monoclinic As2O3 (C2, No. 5), atomically thin sheet, 4 layers by HSE06+D3 => ionization energy 6.58 eV
rhombohedral Ti2Pd2Sn (R-3m, No. 166), (0001) face, 9.5 Å film by PBEsol+DMFT => largest long-lived d-shell local moment in the paramagnetic state 0.376 μ_B, largest unscreened (instantaneous) d-shell local moment 1.692 μ_B, mass enhancement m*/m 1.344
monoclinic Cu2CdGeSe4 (Pc, No. 7), neutral Ge_Cd, 32-atom cell, from the pure elements by DFT (LDA) (remark: doubtful: it includes the strain energy of another functional's geometry) => formation enthalpy 1.42 eV
In3Ga2P5 (I-4m2), (100) surface, 8.0 Å film by v2-sregTM => calculated bandgap 1.29 eV
tetragonal Zr3Pt4Sb4 (I-42m, No. 121), neutral V_Zr (site 2 of 2), 33-atom cell, from the pure elements by hybrid DFT (HSE06) (remark: doubtful: it includes the strain energy of another functional's geometry) => formation enthalpy 5.12 eV
trigonal Co7Ag5Cu2 (P3m1, No. 156), Au_Cu (site 1 of 2), 16.7% Au by DFT-PBEsol => density of states within about 0.4 eV of the Fermi energy 0.755 states/eV per atom, spin polarization near the Fermi level -56.58 %, total spin magnetic moment of the cell 35.08 μ_B, max. atomic spin moment ms 1.767 μ_B
Zn2SnSe4 (P-42m), neutral Zn-on-Sn antisite, 28-atom cell, from the pure elements by hybrid DFT (HSE06) (remark: doubtful: it includes the strain energy of another functional's geometry) => formation enthalpy 2.11 eV
rhombohedral LaRuPd2Al4 (R-3m, No. 166), neutral N_i, 32-atom cell, from the pure elements by optB88-vdW (remark: doubtful: it includes the strain energy of another functional's geometry) => formation enthalpy -1.52 eV
hexagonal TiNi6Ge6 (P6/mmm, No. 191), (10-11) face, 3.8 Å film by DFT (r2SCAN) (remark: doubtful: it includes the strain energy of another functional's geometry) => specific surface energy 1.35 J m⁻²
monoclinic LiCu2TaSeS3 (Cm, No. 8) by SevenNet-0 (machine-learned potential) => transverse wave speed cT in a polycrystalline solid 1.610 km s⁻¹, Debye temperature from elastic constants 185.2 K
monoclinic Cd5STe4 (Cm, No. 8), neutral V_Te (site 4 of 4), 30-atom cell, from the pure elements by SevenNet-l3i5+D3(BJ) (machine-learned potential) => formation enthalpy 2.27 eV
monoclinic HPbOI (C2/m, No. 12), atomically thin sheet, 1 layer by HISS => calculated Eg (direct) 3.883 eV
monoclinic Y3Ta6ON11 (Cm, No. 8), far pair by PET-OMAD-S (machine-learned potential) => pair interaction energy E_int (negative values indicate attraction) 1.007 eV
orthorhombic SrAgIn2 (Cmcm, No. 63), neutral In_Ag, 32-atom cell, from the pure elements by DFT (r2SCAN) => formation enthalpy -0.05 eV
monoclinic GeO2 (C2/m, No. 12), (001) face, 10.6 Å film by SOGGA => calculated bandgap 2.72 eV; vs experiment: bulk GeO2 (rutile, P42/mnm): band gap = 4.68 eV (10 K, optical absorption)
orthorhombic Hf2B3 (Cmcm, No. 63), (100) face, 6.9 Å film by DFT (r2SCAN) => specific surface energy 3.63 J m⁻²